Calculated properties

According to DFT (PBE), Ga replacing W in a sheet of MoS4W (25% Ga substitution) (remark: doubtful: the moment doesn't fit the electron count, so bands are partly filled on this k-mesh) has a computed maximum gap around the Fermi energy of 0.927 eV and a computed occupied-unoccupied gap of 0.000 eV.
In the lab, Si2Ta (P6422) shows a volume of 14.47 Å³/atom (diffraction). According to DFT (PBEsol), Si2Ta [#70] has a cell volume per atom of 14.4 Å3/atom.
At the DFT (PBE) level, YMn6Sn2Ge4 [P-6m2] shows a density of 7.687 g/cc, an average nearest-neighbour interatomic distance of 2.654 Å, a length of lattice vector a of 5.261 Å, a length of lattice vector c of 8.531 Å, an average distance between Sn and its 6 nearest neighbours of 2.618 Å and an average distance between Ge and its 6 nearest neighbours of 2.677 Å.
At the MS2 level, Al3F12Y [#229] (remark: doubtful: it includes the strain energy of another functional's geometry) shows a formation energy referenced to the Pm-3m phases of YF3 and AlF3 of 57.96 meV atom⁻¹.